First-principles data

rock-salt KCl (space group Fm-3m) was studied in vdW-DF2, where its rigidity modulus μ of the isotropic aggregate equals 10.5 GPa, its isotropic modulus of elasticity E equals 26.8 GPa, its isotropic Poisson's ratio equals 0.272, its elastic stiffness coefficient c11 equals 47.6 GPa, its elastic stiffness coefficient c12 equals 5.6 GPa and its elastic stiffness coefficient c13 equals 5.6 GPa. Experimentally, it has a shear modulus of 9.3 GPa, a Young's modulus of 24.25 GPa (NaCl structure, polycrystal, 298 K, Voigt-Reuss-Hill average of single-crystal constants, from single-crystal elastic constants), a Poisson's ratio of 0.27 (cubic, polycrystal, 293 K), a C11 of 40.3 GPa (at room temperature, on a single crystal) and a C12 of 6.6 GPa (300 K). tetragonal Tl6SeI4 (space group P4/mnc) was studied in PBE+D3, where its calculated bandgap energy equals 1.43 eV. When Tl6SeI4 (P4/mnc) is measured, the band gap is 1.86 eV. Within PBE+D3, Cr2GeC MAX phase is found to have a rigidity modulus μ of the isotropic aggregate of 97.1 GPa, an isotropic modulus of elasticity E of 251 GPa, an isotropic Poisson's ratio of 0.294, an elastic stiffness coefficient c11 of 310 GPa, an elastic stiffness coefficient c12 of 138 GPa and an elastic stiffness coefficient c13 of 145 GPa. When it is measured, the shear modulus is 80 GPa (ultrasound), the Young's modulus is 208 GPa (211 MAX phase) and the Poisson's ratio is 0.29 (211 MAX phase). tetragonal LaB4 (space group P4/mbm) was studied in vdW-DF2, where its formation enthalpy equals -0.50 eV per atom. Within vdW-DF3-opt2, monoclinic Tl2CeP2S7 (space group P21/c) is found to have a mean atomic volume of 24.8 Å3/atom. Experiment gives it a volume of 25.06 Å³/atom (175 K, diffraction). Within LDA, rhombohedral Bi2Te3 (space group R-3m) is found to have a rigidity modulus μ of the isotropic aggregate of 24.7 GPa, an isotropic modulus of elasticity E of 61.7 GPa, an isotropic Poisson's ratio of 0.247, an elastic stiffness coefficient c11 of 79.7 GPa, an elastic stiffness coefficient c12 of 20.6 GPa and an elastic stiffness coefficient c13 of 29.2 GPa. When it is measured, the shear modulus is 18 GPa (polycrystal, 300 K, resonant ultrasound), the Young's modulus is 47 GPa (polycrystal, 300 K, resonant ultrasound), the C11 is 68.47 GPa (single crystal, 300 K), the C12 is 21.8 GPa (280 K, ultrasound) and the C13 is 27.04 GPa (single crystal, 300 K, sound velocity). TiCoSn (space group F-43m) was studied in optB86b-vdW, where its formation enthalpy equals -0.34 eV per atom. Within r²SCANh, K2NiF4-type Sr2TiO4 is found to have a lattice parameter a of 3.879 angstrom and a lattice constant c of 12.560 angstrom. Experimentally, it has a = 3.88, c = 12.6 Å (K2NiF4 type, X-ray diffraction). chalcopyrite ZnGeP2 was studied in r²SCAN0, where its elastic stiffness coefficient c33 equals 143 GPa, its elastic stiffness coefficient c44 equals 74.2 GPa and its elastic stiffness coefficient c66 equals 72.3 GPa. blue gold (AuIn2) was studied in B3LYP, where its mean atomic volume equals 26.2 Å3/atom. In experiments on it, the volume is 22.91 Å³/atom (diffraction). Within B3LYP, cubic Cs2KMnF6 (space group Fm-3m) is found to have a mean atomic volume of 19.4 Å3/atom. cubic PbF2 (space group Fm-3m) was studied in vdW-DF-cx, where its formation enthalpy equals -2.38 eV per atom. Experiment gives it a formation enthalpy of -161.6 kcal/mol, or -2.336 eV/atom (β, 298 K). Within r²SCANh, α-NbO2 is found to have a lattice parameter a of 13.714 angstrom and a lattice constant c of 5.958 angstrom. In experiments on NbO2 (I41/a), a = 13.7, c = 5.987 Å (low-temperature tetragonal, 298 K). Within HSE06+D3, red bronze KMo3O9 is found to have a calculated bandgap energy of 1.10 eV. rock-salt TiN (space group Fm-3m) was studied in r²SCAN+rVV10, where its frequency of the q = 0 transverse optical mode equals 531 1/cm. Within r²SCAN+rVV10, NiPS3 (space group C2/m) is found to have a calculated bandgap energy of 1.54 eV. Measurements on it find a band gap of 1.6 eV. Within r2SCAN, alpha-NiS (space group P63/mmc) is found to have a rigidity modulus μ of the isotropic aggregate of 51.2 GPa, an isotropic modulus of elasticity E of 133 GPa, an isotropic Poisson's ratio of 0.303, an elastic stiffness coefficient c11 of 194 GPa, an elastic stiffness coefficient c12 of 79.9 GPa and an elastic stiffness coefficient c13 of 72.6 GPa. orthorhombic CrCl2 (space group Pnnm) was studied in r²SCANh, where its lattice parameter a equals 6.043 angstrom, its lattice parameter b equals 6.706 angstrom and its lattice constant c equals 3.462 angstrom. When CrCl2 (Pnnm) is measured, a = 6.624, b = 5.974, c = 3.488 Å (X-ray powder diffraction, on the paper's own axes). Within HSE06+D3, dwornikite (NiSO4·H2O) (remark: D3 may have made this false; near a switch in D3) is found to have a rigidity modulus μ of the isotropic aggregate of 35.7 GPa, an isotropic modulus of elasticity E of 91.6 GPa, an isotropic Poisson's ratio of 0.283, an elastic stiffness coefficient c11 of 173 GPa, an elastic stiffness coefficient c12 of 72.9 GPa and an elastic stiffness coefficient c13 of 40.6 GPa. Within PBEsol, γ′-Fe4N (space group Pm-3m) is found to have a formation enthalpy of -0.07 eV per atom. Experimentally, it has a formation enthalpy of -11.1 kJ/mol, or -0.023 eV/atom (roaldite, 298.15 K). Within HSEsol, InTe (space group Fm-3m) is found to have a mean atomic volume of 29.1 Å3/atom. Experimentally, it has a volume of 29.22 Å³/atom (diffraction). Within r2SCAN, perovskite BaZrS3 (space group Pnma) (on the r2SCAN+rVV10 structure) is found to have an electronic dielectric constant of 8.26. monoclinic KZn4(BO3)3 (space group P2/c) was studied in r2SCAN, where its formation enthalpy equals -2.12 eV per atom. CuMnO2 (space group C2/m) was studied in vdW-DF-cx, where its mean atomic volume equals 11.3 Å3/atom. In experiments on it, the volume is 11.38 Å³/atom (diffraction).